First-principles data

Formula; Symmetry; System; Theory; V/N [A^3/atom]; lab value
STeZn2; R3m, #160; +3% equibiaxial strain in (10-10); r²SCAN; 24.8; -
Ni2B; I4/mcm; +1% biaxial strain in the (001) plane; PET-MAD-S 1.6 (machine-learned potential); 8.6; unstrained Ni2B (I4/mcm): volume = 8.82 Å³/atom (diffraction)
Pd8STe; P-4, #81; -1.6% equibiaxial strain in (001); r²SCAN; 15.9; -
As2GaIn2Sb; P3m1, #156; uniaxial strain ε = -0.8% along [0001]; r2SCAN+SOC; 28.6; -
SrMg2H6; P4/mmm; at 4 GPa; GGA-PBEsol; 11.6; -
VNi2Al3; P4/mmm; -; HSE; 12.5; -
Al4ScTa; F-43m, #216; -; MS1; 16.7; -
GaSnZn2Zr2; P-6m2, #187; -; HSEsol; 17.9; -